Calculated properties

CsRbMg2P2 in P4mm
functional: PBEsol
calculated band gap: 1.50 eV

Cu2ZnI4 in I-42m
functional: PBEsol
calculated band gap: 1.66 eV
experimental value: Cu2ZnI4 (I-42m): band gap 3.1 eV (film, optical absorption)